Calculated properties

AlInSc2O6 in R3; SevenNet-l3i5 (machine-learned potential); atomic volume: 11.3 Å3/atom
cobalt monoboride (CoB) in Pnma, #62; PBE; atomic volume: 7.7 Å3/atom [experiment: volume = 7.86 Å³/atom (diffraction)]
Li9Si4 in P6_3/mmc, #194; PW91; atomic volume: 15.2 Å3/atom
TaNbAs2O10 in P4mm, #99; SevenNet-0 (machine-learned potential); atomic volume: 13.5 Å3/atom
Sr2PbHfO6 in Fm-3m, #225; MACE-MPA-0 (machine-learned potential); atomic volume: 14.9 Å3/atom
InAlGa2P4 in Cm; PBE; atomic volume: 22.2 Å3/atom
PbSiC2 in R3m, #160; PBEsol; atomic volume: 14.0 Å3/atom
Bi2VSbO8 in P-1; PBE; atomic volume: 13.2 Å3/atom
In3Al2As4Sb in P1, #1; PBEsol; atomic volume: 27.2 Å3/atom
ScSnSbTe4 in R3m, #160; rev-vdW-DF2; atomic volume: 31.4 Å3/atom
rock-salt aluminium arsenide in Fm-3m, #225; SCAN; atomic volume: 18.1 Å3/atom [experiment: AlAs (F-43m): volume = 22.67 Å³/atom (diffraction)]
mitrofanovite Pt3Te4; PET-OMat-S (machine-learned potential); atomic volume: 24.8 Å3/atom [experiment: volume = 23.21 Å³/atom (diffraction)]
Mo3MnAl2 in P4mm, #99; PBEsol; atomic volume: 14.3 Å3/atom
D022 tantalum trialuminide in I4/mmm, #139; PBE; atomic volume: 15.9 Å3/atom [experiment: volume = 15.75 Å³/atom (293 K, diffraction)]
4H-germanium; PET-MAD-S 1.6 (machine-learned potential); atomic volume: 23.0 Å3/atom [experiment: Ge (Fd-3m): volume = 22.63 Å³/atom (diffraction)]
IrCoSi2 in P2_1, #4; MACE-MPA-0 (machine-learned potential); atomic volume: 12.1 Å3/atom